Computed values

Mn2CoGa [Imm2, #44] by r2SCAN meta-GGA (remark: the magnetic order is undecided) => largest atom-resolved magnetic moment 3.53 Bohr magnetons, J_s 0.00 T, absolute DOS spin polarization at E_F 0.00 %, lowest energy among non-FM spin configurations, referenced to FM -98 meV per magnetic atom; vs measured: Mn2CoGa (F-43m): saturation moment per atom = 0.5125 μB (polycrystal, 5 K, SQUID VSM magnetisation)
BaMgVF6 [C2/c] by r2SCAN+U => largest atom-resolved magnetic moment 2.22 Bohr magnetons, J_s 0.00 T, lowest energy among non-FM spin configurations, referenced to FM -16 meV per magnetic atom
VO2 [Pmn2_1, #31] by r2SCAN+U => largest atom-resolved magnetic moment 0.82 Bohr magnetons, J_s 0.39 T, lowest energy among non-FM spin configurations, referenced to FM 3.7 meV per magnetic atom
YbNbSiO5 [P-1] by r2SCAN meta-GGA (remark: the magnetic order is undecided) => largest atom-resolved magnetic moment 0.61 Bohr magnetons, J_s 0.00 T, absolute DOS spin polarization at E_F 0.00 %, lowest energy among non-FM spin configurations, referenced to FM -0.3 meV per magnetic atom
GdAlO2 [P2_1/m, #11] by r2SCAN meta-GGA => largest atom-resolved magnetic moment 6.84 Bohr magnetons, J_s 0.00 T, absolute DOS spin polarization at E_F 0.00 %, lowest energy among non-FM spin configurations, referenced to FM -5 meV per magnetic atom
Cu3WO5 [C2/m, #12] by r2SCAN+U => largest atom-resolved magnetic moment 0.52 Bohr magnetons, J_s 0.00 T, lowest energy among non-FM spin configurations, referenced to FM -33 meV per magnetic atom
ErMn7O12 [Im-3, #204] by r2SCAN+U (remark: 4f moments left out) => largest atom-resolved magnetic moment 3.52 Bohr magnetons, J_s 1.60 T, absolute DOS spin polarization at E_F 100 %, lowest energy among non-FM spin configurations, referenced to FM 24 meV per magnetic atom
La2ZnIn [Fm-3m, #225] by r2SCAN meta-GGA (remark: the magnetic order is undecided) => largest atom-resolved magnetic moment 0.15 Bohr magnetons, J_s 0.07 T, absolute DOS spin polarization at E_F 8 %, lowest energy among non-FM spin configurations, referenced to FM 1 meV per magnetic atom
Y2Ti3B2 [Cm, #8] by r2SCAN meta-GGA => largest atom-resolved magnetic moment 0.98 Bohr magnetons, J_s 0.09 T, absolute DOS spin polarization at E_F 1 %
KRu3Mo2O14 [R-3m, #166] by r2SCAN+U (remark: the magnetic order is undecided) => largest atom-resolved magnetic moment 1.02 Bohr magnetons, J_s 0.06 T, absolute DOS spin polarization at E_F 18 %, lowest energy among non-FM spin configurations, referenced to FM -102 meV per magnetic atom
Sr3Ti2TcO9 [C2/c] by r2SCAN+U => largest atom-resolved magnetic moment 1.55 Bohr magnetons, J_s 0.00 T, lowest energy among non-FM spin configurations, referenced to FM -67 meV per magnetic atom
Ti2AuGa [P4/mmm, #123] by r2SCAN meta-GGA (remark: the magnetic order is undecided) => largest atom-resolved magnetic moment 0.78 Bohr magnetons, J_s 0.34 T, absolute DOS spin polarization at E_F 29 %, lowest energy among non-FM spin configurations, referenced to FM -2 meV per magnetic atom
In2HfTi2Mo4S14 [P2_1, #4] by r2SCAN meta-GGA (remark: the magnetic order is undecided) => largest atom-resolved magnetic moment 0.63 Bohr magnetons, J_s 0.00 T, absolute DOS spin polarization at E_F 0.00 %, lowest energy among non-FM spin configurations, referenced to FM -2 meV per magnetic atom
Mn2O(PO4) [P21/c] by r2SCAN+U => largest atom-resolved magnetic moment 4.20 Bohr magnetons, J_s 0.51 T, absolute DOS spin polarization at E_F 100 %, lowest energy among non-FM spin configurations, referenced to FM -11 meV per magnetic atom
NiFeHfO5 [P2_1/c, #14] by r2SCAN+U => largest atom-resolved magnetic moment 3.89 Bohr magnetons, J_s 0.00 T, lowest energy among non-FM spin configurations, referenced to FM -104 meV per magnetic atom
Zr9VO20 [P1, #1] by HSE06 hybrid DFT => largest atom-resolved magnetic moment 0.78 Bohr magnetons, J_s 0.03 T, lowest energy among non-FM spin configurations, referenced to FM 0.0 meV per magnetic atom
KCoPO4·H2O [Pc, #7] by r2SCAN+U => largest atom-resolved magnetic moment 2.61 Bohr magnetons, J_s 0.00 T, lowest energy among non-FM spin configurations, referenced to FM -3 meV per magnetic atom
RhPdCu2 [Fm-3m, #225] by r2SCAN meta-GGA => largest atom-resolved magnetic moment 0.80 Bohr magnetons, J_s 0.28 T, absolute DOS spin polarization at E_F 81 %, lowest energy among non-FM spin configurations, referenced to FM 68 meV per magnetic atom
Fe2Co [P-3m1, #164] by r2SCAN meta-GGA => largest atom-resolved magnetic moment 2.95 Bohr magnetons, J_s 2.45 T, absolute DOS spin polarization at E_F 32 %, lowest energy among non-FM spin configurations, referenced to FM 267 meV per magnetic atom; vs measured: Fe2Co (phase not stated): saturation magnetisation = 2.43 T (298 K, saturation induction, approximate composition)
CmSI [P2_1/c, #14] by r2SCAN+rVV10 => largest atom-resolved magnetic moment 6.71 Bohr magnetons, J_s 0.00 T, lowest energy among non-FM spin configurations, referenced to FM -9 meV per magnetic atom
Ba4Mo3TcO12 [Im-3m, #229] by r2SCAN meta-GGA => largest atom-resolved magnetic moment 1.29 Bohr magnetons, J_s 0.00 T, absolute DOS spin polarization at E_F 0.00 %, lowest energy among non-FM spin configurations, referenced to FM -90 meV per magnetic atom
CoS2 [Pnnm] by r2SCAN meta-GGA => largest atom-resolved magnetic moment 1.06 Bohr magnetons, J_s 0.27 T, absolute DOS spin polarization at E_F 100 %, lowest energy among non-FM spin configurations, referenced to FM 49 meV per magnetic atom; vs measured: CoS2 (pyrite type, Pa-3): ordered moment = 0.882 μB (single crystal, for Co, 20 K, unpolarised neutron diffraction); CoS2 (pyrite, Pa-3): saturation moment per atom = 0.27 μB (given as unpaired electrons per Co, saturation magnetization)
La3Au5Si2 [P4/mmm, #123] by r2SCAN meta-GGA (remark: the magnetic order is undecided) => largest atom-resolved magnetic moment 0.20 Bohr magnetons, J_s 0.05 T, absolute DOS spin polarization at E_F 4 %
FeTa3N6 [C2/m, #12] by r2SCAN+rVV10 => largest atom-resolved magnetic moment 3.22 Bohr magnetons, J_s 0.00 T, absolute DOS spin polarization at E_F 0.00 %, lowest energy among non-FM spin configurations, referenced to FM -194 meV per magnetic atom
Ti5Co2CuC5 [P4/mmm, #123] by r2SCAN meta-GGA => largest atom-resolved magnetic moment 1.75 Bohr magnetons, J_s 0.00 T, absolute DOS spin polarization at E_F 0.00 %, lowest energy among non-FM spin configurations, referenced to FM -12.4 meV per magnetic atom
CoTiO4 [I4_1md, #109] by r2SCAN+U => largest atom-resolved magnetic moment 0.85 Bohr magnetons, J_s 0.20 T, lowest energy among non-FM spin configurations, referenced to FM 1 meV per magnetic atom
Mn11As4Te5 [Cmme] by r2SCAN+rVV10 => largest atom-resolved magnetic moment 4.17 Bohr magnetons, J_s 0.00 T, lowest energy among non-FM spin configurations, referenced to FM -411 meV per magnetic atom
Ti4Si [R-3m, #166] by r2SCAN meta-GGA => largest atom-resolved magnetic moment 0.93 Bohr magnetons, J_s 0.00 T, absolute DOS spin polarization at E_F 0.00 %, lowest energy among non-FM spin configurations, referenced to FM -17 meV per magnetic atom
Co3Ni3Cu [R-3m, #166] by r2SCAN meta-GGA (remark: the magnetic order is undecided) => largest atom-resolved magnetic moment 2.02 Bohr magnetons, J_s 0.00 T, absolute DOS spin polarization at E_F 0.00 %, lowest energy among non-FM spin configurations, referenced to FM 0.0 meV per magnetic atom
Bi2NiO5 [C2/c, #15] by r2SCAN+U+rVV10 => largest atom-resolved magnetic moment 1.69 Bohr magnetons, J_s 0.00 T, lowest energy among non-FM spin configurations, referenced to FM -4 meV per magnetic atom
CaCu3GeTc3O12 [R-3] by r2SCAN+U => largest atom-resolved magnetic moment 1.50 Bohr magnetons, J_s 0.00 T, lowest energy among non-FM spin configurations, referenced to FM -158 meV per magnetic atom
IrTaO5 [P-1, #2] by r2SCAN+rVV10 => largest atom-resolved magnetic moment 0.61 Bohr magnetons, J_s 0.00 T, absolute DOS spin polarization at E_F 0.00 %, lowest energy among non-FM spin configurations, referenced to FM -23 meV per magnetic atom